First-principles data

## Ca3MgZn3 (Imm2)
PET-OMAD-S (machine-learned potential) results
volume: 25.0 Å³/atom

## Ti3C2Si (P63/mmc), at 3 GPa
r2SCAN results
volume: 11.8 Å³/atom
expt.: Ti3C2Si (P63/mmc) at ambient pressure: volume 11.96 Å³/atom (diffraction)

## rhombohedral Nb2CuAl3 (R-3m)
HSE06 results
volume: 15.0 Å³/atom

## rhombohedral PbCdSTe (R3m), (0001) plane strained biaxially by -1.5%
PBEsol results
volume: 25.8 Å³/atom

## orthorhombic Ni2Co3Ga (Cmmm)
PBEsol results
volume: 10.9 Å³/atom

## monoclinic Pt2PdNi4 (C2/m), ferromagnetic
PBEsol results
volume: 12.5 Å³/atom

## monoclinic ordered AgInS1.5Te0.5 (C2)
r2SCAN results
volume: 26.7 Å³/atom

## tetragonal LaBi (P4/mmm)
PBEsol results
volume: 30.9 Å³/atom

## tetragonal Na2SnBrI3 (I4mm), under 1.5 GPa
HSE06 results
volume: 39.6 Å³/atom

## monoclinic AuAg4CuSn4 (Pm), under 2 GPa
PBEsol results
volume: 20.2 Å³/atom

## gamma-MoNi3, (010) plane strained biaxially by +2.4%
HSE06 results
volume: 11.8 Å³/atom
expt.: unstrained MoNi3 (Pmmn): volume 11.90 Å³/atom (diffraction)

## tetragonal W2FeB2 (P4/mbm)
LAK results
remark: doubtful
volume: 10.8 Å³/atom

## rhombohedral ordered SrSi0.5Ge0.5H6 (R-3m), (0001) plane strained biaxially by +2.4%
MACE-MPA-0+D3(BJ) (machine-learned potential) results
volume: 10.8 Å³/atom

## triclinic Ag2CdGeTe3S (P1), P1 chemical order, 67% hetero-pairs
PBEsol results
volume: 28.7 Å³/atom

## monoclinic TiPtSe4 (P2/m)
r2SCAN+D3(BJ) results
volume: 21.9 Å³/atom

## triclinic C18H12P4 (P-1)
rVV10 results
volume: 12.5 Å³/atom